First-principles data

At the PBEsol level, Ti₂ZrPb₃O₉ [Cmmm] (4 GPa) shows a volume of 12.5 Å³ per atom.
At the RPBE+U level, NiCO3 [R-3c] (remark: not the ground state) shows a volume of 9.7 Å³ per atom. When it is measured, the volume is 9.05 Å³/atom (diffraction).
At the SevenNet-0 (machine-learned potential) level, K2NiF4-type strontium orthostannate [I4/mmm] (-2.4% equibiaxial strain in (100)) shows a volume of 14.9 Å³ per atom.
At the PBE level, CrMo₂VN₄ [P3̄m1] shows a volume of 9.4 Å³ per atom.